DFT-r2SCAN predicts that InGa2As2Sb (Imm2) (under -1% of biaxial strain in the (001) plane (on the ordered crystal's own axes)) has a computed occupied-unoccupied gap of 0.000 eV.
r²SCAN0 predicts that a neutral H vacancy in Sc2H3P3O9 (P63/m) (34-atom cell) has a computed occupied-unoccupied gap of 4.605 eV, a net spin magnetization integrated over the cell of 1 μ_B and a highest spin magnetic moment among all atomic sites of 0.106 μ_B.
DFT-PBEsol gives monoclinic ordered In0.25Ga0.75As0.75Sb0.25 (Cm, no. 8) a computed occupied-unoccupied gap of 0.000 eV.
DFT-PBEsol gives a S-for-As substitution (site 2 of 3) in orthorhombic In3Ga3PAs5 (Pmm2, no. 25) (dopant: S, 10%) a computed occupied-unoccupied gap of 0.000 eV.
DFT-PBEsol predicts that monoclinic Li2Mo6P3Cl3 (Pm, no. 6) has a computed occupied-unoccupied gap of 0.105 eV.
DFT-HSE06 predicts that a neutral missing Ge atom in phenacite-type Ge3N4 (28 atoms per supercell) has a computed occupied-unoccupied gap of 1.380 eV, a net spin magnetization integrated over the cell of 4 μ_B and a highest spin magnetic moment among all atomic sites of 0.639 μ_B.
DFT (LDA) gives a neutral missing Mo atom in trigonal ordered W0.5Mo0.5SeTe (P3m1, no. 156) (24 atoms per supercell) (remark: doubtful: the moment doesn't fit the electron count, so bands are partly filled on this k-mesh) a computed occupied-unoccupied gap of 0.000 eV.
PBE+D3(BJ) gives a Ge-for-Ga substitution (site 1 of 2) in ε-GaSe (dopant: Ge, 6.25%) a computed occupied-unoccupied gap of 0.000 eV.
DFT-PBEsol predicts that neutral P on the Al site in trigonal In2AlP3 (P3m1, no. 156) (24 atoms per supercell) has a computed occupied-unoccupied gap of 0.000 eV.
DFT-PBEsol gives As substituting for Se in Pb2SSe (Pm) (12.5% As) a computed occupied-unoccupied gap of 0.000 eV and a computed widest gap in the density of states around EF of 0.260 eV. Measurements on undoped PbS0.5Se0.5 (alloy, Fm-3m) find a band gap of 0.33 eV (300 K).
DFT-PBE predicts that Au substituting for Pd (site 1 of 3) in Ti5Pd3Si8 (Pm) (1 in 6) has a computed occupied-unoccupied gap of 0.000 eV.
PBE+SOC predicts that SnSi5 (P3m1) has a computed occupied-unoccupied gap of 0.079 eV.